Task: estimate the r²SCAN result for AlScLi2S4 (C2, no. 5).
Answer: mean atomic volume 17 Å3/atom

Q: What does r2SCAN+U give for Ti3Bi4O12 (Pc, no. 7)?
A: The mean atomic volume is 13 Å3/atom.
Experimentally, Ti3Bi4O12 (Fmmm) has a volume of 12.97 Å³/atom (diffraction).

Task: estimate the r2SCAN+rVV10 result for AlLiGe6 (P-1, no. 2).
Answer: shear modulus G 50 GPa and Young's modulus of elasticity 121 GPa

Q: What does GGA-PBEsol give for MgSi11C11 (P3m1, no. 156)?
A: The D_calc is 3.19 g/cm³ and the E_hull (compound itself excluded from the hull) is 20 meV atom⁻¹.